Q: What does HSE06 hybrid DFT give for SnPb2ZnSe2S2 (space group P21/m, monoclinic)?
A: The calculated band gap E_g is 0.84 eV.

Q: What does HSE06 hybrid DFT give for a (001)-oriented surface of Nb2O2F3 (space group C2/c, monoclinic) (film thickness 13.4 Å)?
A: The calculated band gap E_g is 0.00 eV.

Task: estimate the HSE06 hybrid DFT result for intermetallic CrPdAu2 (space group P4/mmm, tetragonal).
Answer: calculated band gap E_g 0.00 eV

Q: What does DFT (PBEsol) give for Ta2Mn (space group I4/mmm)?
A: The calculated band gap E_g is 0.00 eV.

Q: What does HISS give for a (001)-oriented surface of SrHN (space group Cmcm, orthorhombic) (film thickness 13.6 Å)?
A: The calculated band gap E_g is 2.59 eV.

Task: estimate the HSE06 hybrid DFT result for silver gold aluminum oxide (Ag3AuAl4O8) (space group Imm2, orthorhombic).
Answer: calculated band gap E_g 1.91 eV

Task: estimate the HSE06 hybrid DFT result for a (010)-oriented surface of Zn3CdS2Se2 (space group Cm, monoclinic) (film thickness 9.9 Å).
Answer: calculated band gap E_g 2.85 eV

Task: estimate the HSE06 hybrid DFT result for a (100)-oriented surface of cadmium mercury sulfide (CdHg2S3) (space group I-4m2, tetragonal) (film thickness 4.1 Å).
Answer: calculated band gap E_g 2.28 eV

Task: estimate the HSE06 hybrid DFT result for a (010)-oriented surface of scandium bismuth selenide (ScBi3Se6) (space group P21/m, monoclinic) (film thickness 6.0 Å).
Answer: calculated band gap E_g 1.40 eV

Task: estimate the HSE06 hybrid DFT result for the (110) surface of LaTaO4 (space group Cmc21) (7.6 Å film).
Answer: calculated band gap E_g 5.37 eV

Q: What does DFT (PBEsol) give for LaCr2P2 (space group I4/mmm)?
A: The calculated band gap E_g is 0.00 eV.

Task: estimate the HISS+SOC result for the (100) surface of InGa4AsSb4 (space group Imm2) (4.3 Å film).
Answer: calculated band gap E_g 1.82 eV

Q: What does DFT (PBEsol) give for sodium lutetium sulfide (NaLuS2) (space group I41/amd, tetragonal)?
A: The calculated band gap E_g is 1.92 eV.

Task: estimate the HSE06 hybrid DFT result for the (100) surface of Ta7Nb (space group I4/mmm) (7.0 Å film).
Answer: calculated band gap E_g 0.00 eV

Q: What does HSE06 hybrid DFT give for the (11-20) surface of Sc2N (space group P63mc) (4.8 Å film)?
A: The calculated band gap E_g is 0.00 eV.

Task: estimate the r2SCAN meta-GGA result for a (10-10)-oriented surface of yttrium palladium zinc silicide (Y3PdZn3Si2) (space group P-62m, hexagonal) (film thickness 17.6 Å).
Answer: calculated band gap E_g 0.00 eV

Q: What does N12-SX give for Mg3ZnAg2F10 (space group Cm)?
A: The calculated band gap E_g is 3.83 eV.

Task: estimate the HSE06 hybrid DFT result for a (100) film of Mn2AlSi (about 8 Å thick (on the ordered crystal's own axes), with Ga for the outermost Al).
Answer: calculated band gap E_g 0.00 eV

Q: What does HSE06 hybrid DFT give for a (110)-oriented surface of intermetallic Pd2InGa (space group P4/mmm, tetragonal) (film thickness 4.3 Å)?
A: The calculated band gap E_g is 0.00 eV.

Task: estimate the HSE06 hybrid DFT result for a (100) film of yttrium gold copper silicide (YAuCuSi2) (thickness t ≈ 10 Å).
Answer: calculated band gap E_g 0.00 eV

Task: estimate the HSEsol result for a (001)-oriented surface of molybdenum indium oxide (MoInO4) (space group P21/c, monoclinic) (film thickness 3.6 Å).
Answer: calculated band gap E_g 2.15 eV

Task: estimate the HSE06 hybrid DFT result for a (10-10)-oriented surface of scandium nickel aluminum silicide (Sc3NiAl3Si2) (space group P-62m, hexagonal) (film thickness 11.3 Å).
Answer: calculated band gap E_g 0.00 eV

Task: estimate the TASK result for Rb2TeBr4I2 (space group I4/m, tetragonal).
Answer: calculated band gap E_g 2.41 eV

Q: What does GW (G0W0@HSE06) give for indium arsenide (InAs) (space group P42/mnm, tetragonal)?
A: The calculated band gap E_g is 0.55 eV.
Experiment gives InAs (F-43m) a band gap of 0.36 eV.